r²SCAN+rVV10 run on BaSi2-type barium digermanide finished: bulk modulus = 34 GPa
r2SCAN run on MnPdAs in F4̄3m finished: bulk modulus = 107 GPa
r2SCAN run on Sc₁₇TiB₃₆ in R3̄m finished: bulk modulus = 199 GPa
r2SCAN run on Ag3In2 in P-3m1 finished: bulk modulus = 75 GPa
r2SCAN run on RuIn₂ in Fddd finished: bulk modulus = 129 GPa
r2SCAN run on BaCu₉Ge₄ in I4/mcm finished: bulk modulus = 114 GPa
r2SCAN run on Ca₁₆CrSi₇O₃₂ in P1 finished: bulk modulus = 108 GPa
r2SCAN run on Ta4ZnB in P4/mcc finished: bulk modulus = 215 GPa
r2SCAN run on CaTiO₃ (calcium titanate) in R3c finished: bulk modulus = 150 GPa [experimental value: CaTiO3 (Pnma): bulk modulus = 170 GPa (in situ X-ray diffraction equation of state)]
r2SCAN run on FePd6 in C2/m finished: bulk modulus = 185 GPa
r²SCAN+rVV10 run on AgGe₇Te₁₆ in I4̄ finished: bulk modulus = 26 GPa
r²SCAN+D4 run on La₄P₂I₃ in P3̄m1 finished: bulk modulus = 30 GPa